Calculated properties

PBEsol+DMFT predicts that RhSiS in P2_1/c has a highest long-lived on-site d-electron moment in the paramagnetic (PM) phase of 0.029 μB, a largest instantaneous d-shell moment m_inst of 1.201 μB and a mass enhancement m*/m of 1.051. HSE06 gives NaBaCoH6 in F-43m (sheared by +3.38% between the [110] and [001] axes) a computed smallest valence-to-conduction band gap at the same k-point of 4.427 eV, a strain-induced change in total energy of 0.564 meV atom⁻¹ and a shear stress of 0.440 GPa. PET-MAD-S 1.6+D3(BJ) (machine-learned potential) predicts that C10H10Cl6IN2P in C2/m has an enthalpy of formation of -0.23 eV/atom. HSE06+D3 gives C6H5AsO3 in P21/m (at 1 GPa) a computed bandgap energy of 3.11 eV. PBEsol gives hafnium germanate in C2/m (remark: doubtful) a direction-averaged hole mass mh (harmonic mean) of 2.222 m_e. r2SCAN+D3(BJ) gives CBr3F3Ge in C2/m (at 4 GPa) a volume of 19.4 A^3/atom. r²SCAN gives Pd6CuAuIn2 in P-1 an a-axis lattice constant of 4.725 Å, a b-axis lattice constant of 7.637 Å, a lattice constant c of 9.465 Å, a crystallographic density Dx of 11.89 g/cm^3, an average nearest-neighbor distance of 2.710 Å and a d_min(Cu–first shell) of 2.673 Å. r²SCAN predicts that MoRuCo in Amm2 has a volume of 13.0 A^3/atom. CHGNet 0.3.0 (machine-learned potential) predicts that Ba3FeTa2O9 in P-3m1 ((0001) plane strained biaxially by +3%, remaining dimensions unchanged) has a strain-induced change in total energy of 20.97 meV atom⁻¹ and a mean in-plane stress σ∥ (positive = tensile) of 7.487 GPa. PET-OMat-S (machine-learned potential) gives CoNiCuAl2 in P3m1 an isotropic shear modulus μ (Hill approximation) of 55.10 GPa, an E_Hill of 145.6 GPa, an elastic stiffness c11 of 217.9 GPa, an elastic stiffness c12 of 110.4 GPa, an elastic stiffness c13 of 75.24 GPa and an elastic stiffness c33 of 265.9 GPa. rev-vdW-DF2 predicts that CdBi2S4 in R-3m (+0.75% [1-100] uniaxial strain) has a computed smallest valence-to-conduction band gap at the same k-point of 0.724 eV. r²SCAN predicts that Ca3LaSe4 in Cmmm (-2.25% [010] uniaxial strain) has a maximum first-shell bond length around lanthanum of 3.038 Å and a ⟨ε⊥⟩ of 0.276 %. AM05 predicts that NiZnC4N4 in P42/mcm (at 6 GPa) has a computed smallest valence-to-conduction band gap at the same k-point of 2.776 eV. r²SCAN predicts that Na4Y2ScInS8 in C2/m has a volume of 21.6 A^3/atom. rigid-ion Morse (force field) predicts that ilmenite-type magnesium metagermanate in R-3 (+0.5% [0001] uniaxial strain) has a volume of 10.0 A^3/atom. Experiment gives unstrained MgGeO3 (R-3) a volume of 9.67 Å³/atom (diffraction). MS-PBEl predicts that Mg2ZrMnN4 in P2/m has a direction-averaged hole mass mh (harmonic mean) of 0.427 m_e and a largest on-site spin moment of 2.837 μB.